Mg6Co2Ag in P-3m1
functional: MACE-MPA-0 (machine-learned potential)
bulk modulus: 59 GPa

NpN in Fm-3m
functional: r2SCAN meta-GGA
remark: doubtful
bulk modulus: 172 GPa

PbMgSe2 in P4/mmm, P-1 order with 67% unlike pairs
functional: PET-OMat-S (machine-learned potential)
bulk modulus: 54 GPa

Ti5Cd2 in C2/m
functional: PET-OMat-S (machine-learned potential)
bulk modulus: 94 GPa

HgCdSeTe in Pmn21
functional: SevenNet-l3i5 (machine-learned potential)
bulk modulus: 37 GPa

ScAlSi2 in P-3m1, on the lattice of YAlSi2
functional: GGA-PBEsol
bulk modulus: 58 GPa

PbCdSnS3 in P3m1
functional: PET-OMAD-S (machine-learned potential)
bulk modulus: 63 GPa

Y3Si2C2 in I4/mmm
functional: GGA-PBEsol
bulk modulus: 103 GPa

B3 titanium(IV) carbide
functional: GFN1-xTB (tight binding)
bulk modulus: 184 GPa
lab value: TiC (Fm-3m): bulk modulus = 240 GPa

Cd4ZnSTe4 in Cm
functional: Stillinger-Weber (force field)
bulk modulus: 48 GPa

Y3Os2Au in P4/mmm
functional: GGA-PBEsol
bulk modulus: 121 GPa

MgSn2Bi2 in Cmc2_1
functional: PET-MAD-S 1.6 (machine-learned potential)
remark: doubtful
bulk modulus: 45 GPa

ZrV5Cr2 in I4/mmm
functional: SevenNet-l3i5 (machine-learned potential)
bulk modulus: 167 GPa

K2MgCl2I2 in I4/mmm
functional: DFT-LDA
bulk modulus: 24 GPa

Ti3Nb2Mo2 in C2/m
functional: MACE-MPA-0 (machine-learned potential)
bulk modulus: 147 GPa

Fe2S3N in Cc
functional: PET-OMat-S (machine-learned potential)
bulk modulus: 160 GPa